Computed values

## AlZn3 in No. 166, +1.5% equibiaxial strain in (0001)
DFT (r2SCAN) results
lattice constant a: 5.668 Å
lattice constant c: 6.506 Å
density: 6.142 g/cm³
mean distance to the nearest neighbour: 2.716 Å
shortest distance from Zn to its first shell of neighbours: 2.716 Å
longest distance from Zn to its first shell of neighbours: 2.834 Å

## CdHgZn2Se4 in No. 156
r2SCAN+D3(BJ)+SOC results
mean electron effective mass: 0.07 electron masses

## B20-type RhGe
DFT (r2SCAN) results
remark: doubtful: the average over energy may be far from the value at the Fermi level itself, and can even change the other way
density of states within about 0.2 eV of the Fermi level: 0.247 states/eV per atom

## CoNiGeSi3 in No. 160, +1.6% [0001] uniaxial strain
DFT (PBEsol) results
lowest optical phonon at the zone centre (negative if imaginary): 104.9 cm⁻¹

## Ba2GaNbO6 in Fm-3m
DFT (r2SCAN) results
density: 6.745 g/cm³
mean distance to the nearest neighbour: 2.175 Å
lattice constant a: 8.068 Å
mean distance from the Nb site to its 6 nearest neighbours: 2.003 Å

## Al4P3As in No. 160
GFN1-xTB (tight binding) results
bulk modulus: 69 GPa

## Pt7Ni2 in No. 162, under 5 GPa pressure
HSEsol results
net magnetic moment: 0.48 μB per atom

## Mg5Cd3C4 in No. 215
hybrid DFT (HSE06) results
computed band gap: 0.70 eV

## Mg3La3Cu2AuZn3 in Imm2
DFT (LDA) results
computed band gap: 0.00 eV

## PdNO2F6 in No. 65, under 1.5 GPa pressure
r2SCAN+D3(BJ) results
volume: 11.8 Å³ per atom

## RbKMg2Sb2 in P4mm
PBEsol+D3(BJ) results
formation energy: -0.61 eV per atom

## HfSn2O6 in No. 162, +1.2% [0001] uniaxial strain
PET-MAD-S 1.6+D3(BJ) (machine-learned potential) results
remark: without LO-TO splitting
highest zone-center phonon frequency: 735 cm⁻¹

## Hg2SeTe in No. 160, +1.5% equibiaxial strain in (11-20)
DFT (r2SCAN) results
energy relative to the unstrained cell: 3.008 meV/atom
mean in-plane stress, positive in tension: 0.998 GPa

## ZnTe in No. 216, +1% [111] uniaxial strain
DFT (PBEsol) results
volume: 28.1 Å³ per atom
measured: unstrained ZnTe (F-43m): volume = 28.08 Å³/atom (diffraction)

## In3Ga2Al2As7 in No. 160
DFT (r2SCAN) results
computed smallest direct gap: 0.438 eV

## FeGeF6 in R-3
DFT (PBEsol) results
bulk modulus: 29 GPa